Simulation summary

With SCAN, we obtain for Cs3Bi2I6Cl3 [P-3m1, no. 164] a volume of 42.9 Å³/atom.

When K3Cu3Th2S7 (Pbcn) is measured, the volume is 23.32 Å³/atom (273 K, diffraction). Calculations on K3Cu3Th2S7 [Cmcm] with LDA yield a volume of 21.8 Å³/atom.

When Ti2O3 (R-3c) is measured, the volume is 10.44 Å³/atom (diffraction). With rVV10, we obtain for corundum-type Ti2O3 a volume of 10.7 Å³/atom.

Calculations on FeB-type YPt with r²SCAN yield a volume of 22.1 Å³/atom.

When Pd(IO3)2 (Pbca) is measured, the volume is 14.76 Å³/atom (293 K, diffraction). With r²SCAN, we obtain for Pd(IO3)2 [Pbca, no. 61] a volume of 15.2 Å³/atom.

When Cr3C2 (Pnma) is measured, the volume is 8.98 Å³/atom (diffraction). With GGA-PBEsol, we obtain for Cr3C2 [Pnma, no. 62] a volume of 8.5 Å³/atom.

In experiments on Sb2O5 (C2/c), the volume is 11.37 Å³/atom (diffraction). With HSE, we obtain for Sb2O5 [C2/c, no. 15] a volume of 11.5 Å³/atom.

Measurements on NbPt3 (P21/m) find a volume of 15.35 Å³/atom (diffraction). With BLYP, we obtain for β-NbPt3 a volume of 16.8 Å³/atom.